Computed values

Compound & Symmetry & Case & Method & Remark & Result & experiment \\
\hline
UIrSi3 & I4mm & (100) surface, 4.1 Å film & DFT-PBEsol & - & avg. NN distance r$_{NN}$ 2.502 Å; film thickness measured between the outermost atomic centers 2.575 Å; minimum atomic pair distance r$_{min}$ 2.376 Å & - \\
W2MoCo3 & Pmm2 & - & DFT-r2SCAN & - & E$_{form}$ 0.31 eV per atom & - \\
Ga$_{2}$AlBN$_{4}$ & P$\bar{4}$2m, No. 111 & neutral vacant nitrogen site, 32-atom supercell & DFT (LDA) & - & net spin magnetization integrated over the cell 0.998 μB; maximum spin magnetic moment on a single atom 0.289 μB & - \\
Ta$_{5}$B$_{2}$Ge & Fmmm, No. 69 & zirconium at the tantalum position (4-fold site), 1 of 20 replaced & r2SCAN+SOC & - & electronic DOS in a window of about ±0.4 eV centered on the Fermi energy 0.364 states/eV per atom & - \\
CuGe$_{2}$P$_{3}$ & Imm2, No. 44 & - & DFT-PBEsol & - & bulk elastic modulus 89 GPa & CuGe2P3 (alloy, F-43m): bulk modulus = 86.7 GPa \\
PbSnSSe & R$\bar{3}$m, No. 166 & - & MACE-MPA-0 (machine-learned potential) & - & G$_{H}$ 21.59 GPa; Hill-averaged Young's modulus 56.32 GPa; elastic modulus C$_{11}$ 75.53 GPa; elastic modulus C$_{12}$ 29.00 GPa; elastic modulus C$_{13}$ 39.35 GPa; elastic modulus C$_{33}$ 64.88 GPa & - \\
NiAs-type titanium monoselenide & P6$_{3}$/mmc, No. 194 & sodium at the titanium position, 1 of 18 replaced & DFT-PBEsol & - & substitution energy E$_{sub}$ 1.22 eV & - \\
CdCoC$_{2}$O$_{6}$ & R$\bar{3}$, No. 148 & chlorine at the oxygen position, 1 of 24 replaced & HISS & doubtful & calculated largest gap near E$_{F}$ 2.693 eV & - \\
CsGaSe2 & C2/c & - & vdW-DF3-opt2 & - & hole eff. mass (directional harmonic avg.) 1.596 m_e & - \\
Ti4Ru5Al & P4/mmm & Hf substituting for Ti (14-fold site), 12.5% Hf & DFT-r2SCAN & - & unit-cell edge length a 3.074 Å; unit-cell edge length c 15.30 Å; average of the 14 shortest interatomic distances from the doping site 2.862 Å; ΔV$_{atom}$/V$_{atom}$ 1.805 % & - \\
V$_{5}$Cr$_{4}$ & I4/mmm, No. 139 & (110) surface plane, 12.3-Å-thick slab & DFT-PBEsol & - & work function 4.90 eV & - \\
Li$_{2}$LaYTe$_{4}$ & P2/m, No. 10 & - & r2SCANh & - & calculated largest gap near E$_{F}$ 1.854 eV; calculated energy separation between the highest filled and lowest empty states 1.854 eV & - \\
SnSi3C & R3m & (11-20) surface, 5.5 Å film & DFT-HSE06 & - & calculated E$_{g}$ 0.00 eV & - \\
In$_{2}$Al$_{3}$P$_{5}$ & C2, No. 5 & - & DFT-HSE06 & - & calculated E$_{g}$ 2.35 eV & - \\
Zr$_{6}$FeGa$_{2}$ & P$\bar{6}$2m, No. 189 & - & DFT-HSE06 & - & electronic DOS in a window of about ±0.4 eV centered on the Fermi energy 0.807 states/eV per atom & - \\
Ti$_{3}$Cu$_{4}$Ge$_{2}$ & P$\bar{6}$2m, No. 189 & (10$\bar{1}$0) surface plane, 15.9-Å-thick slab & HISS & - & work function 3.61 eV & - \\
V$_{5}$Ru$_{2}$Fe & I4/mmm, No. 139 & (100) surface plane, 4.1-Å-thick slab & DFT-r2SCAN & - & specific surface energy 2.84 J/m² & - \\
L12 Ni$_{3}$Ge & - & - & PBEsol+DMFT & - & largest paramagnetic-state d-shell local moment at long times 0.080 μB; maximum instantaneous local moment of a d shell 1.004 μB & - \\
IrNi$_{2}$CuAl$_{4}$ & Pmm2, No. 25 & - & optB88-vdW & doubtful: it includes the strain energy of another functional's geometry & E$_{form}$ -0.62 eV per atom & - \\
CuAu-ordered copper aluminum diselenide & - & zinc at the copper position, 1 of 8 replaced & DD-r2SCANH & doubtful & net spin magnetization integrated over the cell 0.250 μB; maximum spin magnetic moment on a single atom 0.017 μB & - \\
TaSn$_{2}$S$_{4}$Se$_{2}$ & P1, No. 1 & neutral vacant tin site (next to 3 S and 3 Se), 36-atom supercell, elemental reference states & HSE06+D3(BJ) & doubtful: it includes the strain energy of another functional's geometry & defect formation energy 2.68 eV & - \\
Ti$_{2}$MoGa$_{2}$ & P4/mbm, No. 127 & - & r2SCAN+rVV10 & - & electronic DOS in a window of about ±0.4 eV centered on the Fermi energy 0.631 states/eV per atom & - \\
AuIn$_{2}$SnBi & P3m1, No. 156 & - & DFT-r2SCAN & - & cell volume per atom 27.3 Å3/atom & - \\
Sc$_{2}$PdSi$_{2}$ & P4/mbm, No. 127 & (100) surface plane, 9.5-Å-thick slab & TM & - & calculated E$_{g}$ 0.00 eV & - \\